crystal, symmetry, case, functional, volume [Å³ per atom], observed
ordered Mg0.5Cd0.5S0.5Se0.5, P3m1, -, AM05, 26, -
Ga2NP, P-6m2, -, r2SCAN+D3(BJ), 18, -
Rb6O2ClI, P4/mmm, -, DFT (PBE), 35, -
ordered Ta0.5Nb1.5CN, R-3m, biaxially strained by +0.8% in the (0001) plane, DFT (PBE), 11, -
LuO4Ta, P-4m2, P = 12 GPa, LAK, 11, LuO4Ta (P2/c) at ambient pressure: volume 11.92 Å³/atom (diffraction)
GeTi, P-3m1, -, PET-MAD-S 1.6 (machine-learned potential), 21, -
CoNi2Si6, Immm, -1% uniaxial deformation along [010], DFT (PBEsol), 13, -
geikielite (MgO3Ti), -, -, SevenNet-0 (machine-learned potential), 11, volume 10.25 Å³/atom (diffraction)
ordered Ta1.5Nb0.5O5, Pm, biaxially strained by -2.4% in the (010) plane, DFT (PBE), 13, -
LaOs4Sb12, Im-3, at 8 GPa, PET-OMAD-S (machine-learned potential), 22, -
B6P, R-3m, +0.5% uniaxial deformation along [0001], DFT (PBE), 9, -
Hf3MoTi2N6, C2/m, -, PET-OMAD-S (machine-learned potential), 11, -